rev-vdW-DF2 run on antifluorite Ir2P(111) slab, 6.5 Å thick layer finished: density of electronic states g(E) within roughly 0.2 eV on either side of the Fermi level = 0.525 states/eV per atom
MACE-MPA-0 (machine-learned potential) run on ordered ZnS0.5Te0.5 (space group R3m), neutral zinc-on-tellurium antisite (ZnTe), relative to the pure elements, supercell of 28 atoms finished: defect formation enthalpy ΔHf = 2.5 eV
PBE+D3(BJ) run on β-Li3PO4 (remark: doubtful: it includes the strain energy of another functional's geometry) finished: formation energy per atom = -2.5 eV per atom [experiment: formation enthalpy -2096 kJ/mol, or -2.715 eV/atom (powder, 298.15 K, evaluated thermochemical data)]
GGA-PBEsol run on Cd4S2SeTe(010) slab (space group Cm), 8.6 Å thick layer finished: ionization potential = 5.7 eV
GGA-PBE run on ordered In0.5Ga0.5N, film, in (11-20) orientation,, approximately 8 Å thick, indexed in the unit cell of the ordered structure finished: ionization potential = 5.3 eV
DFT-LDA run on rutile TiO2 (space group P42/mnm), neutral C interstitial, 24-atom cell, O-rich (remark: doubtful: it includes the strain energy of another functional's geometry) finished: defect formation enthalpy ΔHf = 4.6 eV
PBE+D3(BJ) run on CsICl2(11-20) slab (space group R-3m), 15.0 Å thick layer finished: computed minimum direct band gap = 2.189 eV
GGA-PBE run on BiAl3V3Sb2 (space group C2) finished: V/N = 18 Å3/atom
PBE+D3 run on BeCdSn2P4 (space group I-4), (100) surface, 11.3 Å film finished: computed Eg = 0.9 eV
GGA-PBE run on Ir3WO8 (space group Cmmm), oxygen-site phosphorus (PO) (site 1 of 3), 1 of 16 replaced finished: a-axis lattice constant = 6.674 Å, b-axis length = 6.553 Å, cell length c = 6.391 Å, average nearest-neighbor distance at the 3-coordinate dopant site = 2.124 Å, atomic volume change ΔΩ/Ω0 = 4.029 %
GGA-PBE run on α-Ga2O3 (space group R-3c) finished: a-axis lattice constant = 5.063 Å, cell length c = 13.63 Å, theoretical density = 6.172 g/cc, mean NN distance = 1.954 Å, minimum interatomic distance = 1.954 Å [experiment: a = 4.982, c = 13.439 Å (corundum), density 6.4762 g/cm³ (α (corundum), 297 K, X-ray density)]
SCAN run on BiSbTe3, neutral Bi-on-Te antisite (next to 2 Bi and 1 Sb) in a sheet, 20-atom cell (remark: doubtful: the moment doesn't fit the electron count, so bands are partly filled on this k-mesh) finished: total spin magnetic moment of the cell = 0.833 μB, max. atomic spin moment ms = 0.102 μB
RPBE+D3 run on MgCdCl2Br2 (space group Cm), sheet, 2 layers (remark: doubtful) finished: EA = 3.5 eV
rSCAN run on GaAlN2 (space group P4/mmm), (110) surface, 6.2 Å film (remark: doubtful: it includes the strain energy of another functional's geometry) finished: surface energy σ = 1.3 J m⁻²
GGA-PBEsol run on ZrSiS (space group P4/nmm), Sn substituting for Zr, under -2.4% of biaxial strain in the (001) plane, 1 in 8 finished: energy of substitution = 5.1 eV
revPBE run on Al2InCaAs (space group P3m1) finished: density of electronic states g(E) within roughly 0.2 eV on either side of the Fermi level = 0.387 states/eV per atom